{"formula": "CrB-type calcium monosilicide", "sg": "Cmcm, No. 63", "xc": "RPBE", "lattice parameter along the a axis [Å]": 4.5934, "unit cell dimension b [Å]": 10.8702, "length of lattice vector c [Å]": 3.930, "expt.": "a = 4.59, b = 10.795, c = 3.91 Å (diffraction, on the paper's own axes)"}